Computed values

1. Hf2Nb2C3 in R-3m: r2SCAN mass density 10.41 g cm⁻³, energy relative to competing phases 9 meV atom⁻¹, cohesive energy per atom 7.78 eV atom⁻¹, total DOS at the Fermi energy 0.24 per eV per atom
2. AuGeTe in Pmn21: r2SCAN+rVV10 formation enthalpy -0.02 eV atom⁻¹
3. CaAs2O6 in P-31m: r2SCAN lattice contribution to the thermal conductivity at room temperature, maximized over direction (Boltzmann equation, r2SCAN functional) 21.76 W m-1 K-1, r2SCAN isotope effect P = (κ_pure − κ_nat)/κ_nat on the lattice thermal conductivity at room temperature 0.9 %
4. Ti4N(201) slab in Cmmm: r2SCAN surface energy σ 2.09 J/m^2
5. CaV3O8 in P21/m: r2SCAN+U maximum on-site magnetic moment 0.68 μB, μ_0M 0.00 T, E(lowest non-FM order) − E(FM) -1 meV per magnetic atom
6. Na4Ni5O10 in P-1: r2SCAN+U calculated electronic band gap 0.70 eV
7. Cu3Sc3Te8(0001) slab in R-3m: r2SCAN WF 5.65 eV
8. Ba5Ga5Bi in P-6m2: r2SCAN mean atomic volume 31.4 Å³ per atom
9. K2Zn3O4 in C2/c: an optimally tuned hybrid with spin-orbit coupling calculated electronic band gap 4.05 eV
10. Cu2InGaTe4 in I-4: HSE06 calculated electronic band gap 1.16 eV [measured: Cu2InGaTe4 (alloy, I-42d): band gap = 1.27 eV (film, optical absorption)]
11. Y4TiN4 in I4/m: r2SCAN formation enthalpy -1.63 eV atom⁻¹
12. LaZnSbO in P4/nmm: r2SCAN+rVV10 mass density 6.73 g cm⁻³, energy relative to competing phases -76 meV atom⁻¹, cohesive energy per atom 4.85 eV atom⁻¹
13. Sr2BiO4 in Pbam: r2SCAN difference in %R between polarizations (λ = 633 nm) 5 points, ⟨ε_2^inter⟩ (λ = 800–2500 nm) 0.0, mean absorption cross section per unit volume of a small sphere in water at wavelengths from 700 to 1350 nm 1.48 μm² per μm³, mean absorption cross section per unit volume of a small sphere in water at wavelengths from 400 to 700 nm 5.4 μm² per μm³
14. SnTaS2 in P63/mmc: r2SCAN+rVV10, from the Fermi surface direction-averaged plasma frequency 4.32 eV
15. Mg3InN in Pm-3m, (310) surface: r2SCAN surface energy σ 0.96 J/m^2
16. Sr5Sn2As6(100) slab in Pbam: r2SCAN+rVV10 ionization potential (IP) 3.00 eV
17. Bi2GeS4 in R-3m: r2SCAN+rVV10 mass density 6.05 g cm⁻³, energy relative to competing phases 68 meV atom⁻¹, cohesive energy per atom 3.41 eV atom⁻¹
18. CuBe2GaTe4(100) slab in I-4: r2SCAN+rVV10 surface energy σ 0.86 J/m^2
19. CuHg2AlS4 in I-4: r2SCAN+rVV10 maximum acousto-optical figure of merit n⁶p²/(ρv³) for longitudinal sound waves 112.60 10⁻¹⁵ s³/kg, maximum n⁷p²/(ρv) for Brillouin scattering 1213 10⁻⁹ m² s/kg, pressure coefficient of the mean refractive index -19.78 10⁻³ per GPa, highest photoelastic stress coefficient 56.17 per TPa
20. YTaN2 in Pnma: r2SCAN plasma energy ħω_p (r2SCAN) 1.64 eV, electrical resistivity of a square nanowire 8 nm wide at room temperature (r2SCAN) 100.6 micro-ohm cm, Ziman resistivity ρ_e-ph at T = 77 K (r²SCAN) 6.94 micro-ohm cm, r2SCAN Drude scattering time τ at room temperature 27.6 fs, phonon-limited temperature coefficient of resistivity α (r2SCAN, 300 K) 0.446 % per K, electrical resistivity anisotropy ratio (max/min) 2.03
21. Y5HgTe4(310) slab in I4/m: r2SCAN+rVV10 surface energy σ 0.71 J/m^2
22. PtGe2 in Pnnm: r2SCAN, for the best-conducting or the mean polarisation (remark: above a zero of ε1 at 1.62 eV that is too damped to count) lowest plasmon resonance energy (max-conductivity or avg. polarization) 17.33 eV
23. W3Mn2 in P4/mmm, double counting: fixed, bands: r2scan, kelvin: 600: r2SCAN+DMFT at 600 K with a fixed double counting change in resistivity ρ on lowering the assumed scattering rate from Γ to Γ/10 72 %
24. BaTaSe3 in P63/mmc: r2SCAN+rVV10, from the Fermi surface direction-averaged plasma frequency 2.36 eV